WC predicts that NbAs (Fm-3m) has an average DOS within approximately ±0.2 eV of the Fermi level of 0.881 states/eV per atom, an average Fermi velocity of 5.360 10⁵ m/s and a relative energy vs. the I41md polymorph of 457.6 meV/atom. PBE gives Ni2Ga3 (P-3m1) an average DOS within approximately ±0.2 eV of the Fermi level of 0.286 states/eV per atom. PBE gives PtCo3GeSi3 (Pm) (-1.2% biaxial strain in the (001) plane) an a-axis lattice constant of 5.234 Å, a b lattice parameter of 3.217 Å, a cell parameter along the c axis of 6.095 Å, a crystallographic density D_x of 8.554 g/cc, an average distance from each atom to its closest neighbor of 2.309 Å and a minimum first-shell distance around Ge of 2.349 Å. PBE predicts that Li6SbBi (R-3m) has a m_e* of 0.34 mₑ. PBEsol gives TiNiTe4 (P2/m) a V/N of 24.2 Å3/atom. SevenNet-l3i5 (machine-learned potential) predicts that Pb2ZrTaO6 (P4/mmm) (-1.5% biaxial strain parallel to (001)) has an elastic strain energy of 6.698 meV/atom and an avg. in-plane stress (+ = tension) of -5.170 GPa. PBE predicts that anatase-type ZrO2 (I41/amd) (+1.5% biaxial strain in the (001) plane) has a V/N of 14.6 Å3/atom. Measurements on unstrained ZrO2 (P21/c) find a volume of 11.73 Å³/atom (298 K, diffraction). PBE0@PBE gives GaAl4Sb5 (Imm2) a computed VBM–CBM gap of 2.15 eV. Measurements on Al0.8Ga0.2Sb (alloy, F-43m) find a band gap of 1.49 eV (300 K, cast ingot, p-type 8.6e17 to 2.8e18 cm-3, optical). SevenNet-l3i5 (machine-learned potential) gives ZrSiS4 (Cmmm) an enthalpy of formation of -0.82 eV/atom. PBEsol predicts that SnSi5 (I-4m2) (with the lattice vectors of GeSi5) has an average distance from each atom to its closest neighbor of 2.340 Å and a mean distance d_avg of the 4 nearest atoms from the Sn site of 2.482 Å. SCAN gives Pd4Au3Ag2In3 (P-3m1) (external pressure of 6 GPa) an average DOS within approximately ±0.4 eV of the Fermi level of 0.314 states/eV per atom. PBE predicts that rutile-type SiO2 (-3% [100] uniaxial strain) has a computed VBM–CBM gap of 5.42 eV. In the lab, unstrained SiO2 (P42/mnm) shows an optical gap of 8.75 eV (single crystal, 290 K, optical absorption threshold). MACE-MPA-0 (machine-learned potential) gives Pb2ZrSnO6 (Pmm2) a lowest zone-centre optic mode frequency (negative when imaginary) of -65.32 cm-1. PBEsol gives Pd5NiGe3 (Amm2) (+2.4% uniaxial strain along [010]) an a-axis lattice constant of 3.335 Å, a b lattice parameter of 11.69 Å, a cell parameter along the c axis of 6.586 Å, a crystallographic density D_x of 10.46 g/cc, an average distance from each atom to its closest neighbor of 2.466 Å and a minimum first-shell distance around Ge of 2.380 Å. HSE06@PBE gives RbAuSe (Cmcm) a computed VBM–CBM gap of 2.56 eV. PBE+D3(BJ) gives Ga2Al3As4P (R3m) a V/N of 22.4 Å3/atom. GFN1-xTB (tight binding) predicts that GeSi2 (P3m1) (+2% [0001] uniaxial strain) has a V/N of 23.0 Å3/atom. PBEsol+D3 gives NaClF2 (R-3m) a computed lowest direct bandgap of 3.377 eV. HSE06 predicts that CrPtS4 (P2/m) has a magnetic moment per atom of 0.45 μB/atom. PBEsol gives Zn2GeSiN4 (P21) ((001) biaxial strain, ε_∥ = +3%, ε_⊥ = 0) a m_e* of 0.23 mₑ. PBEsol gives LiInSe2 (Pna21) (-1% biaxial strain in the (010) plane) a lowest zone-centre optic mode frequency (negative when imaginary) of 39.16 cm-1, an average high-frequency dielectric constant of 5.967 and a long-wavelength refractive index n_∞ averaged over polarisation directions of 2.443. Experimentally, LiInSe2 (Pna21) has a refractive index of 2.2566 (single crystal, at 10000 nm, greatest principal value, as-grown crystal, n_Z). MACE-MPA-0 (machine-learned potential) gives Bi4SbO4Br (C2/m) a lowest zone-centre optic mode frequency (negative when imaginary) of 30.97 cm-1. PBE0 gives Sc2O2Te (I4/mmm) a computed lowest direct bandgap of 3.179 eV. PBE predicts that InGa2AlO6 (Cm) (+2% [001] uniaxial strain) has a m_e* of 0.24 mₑ.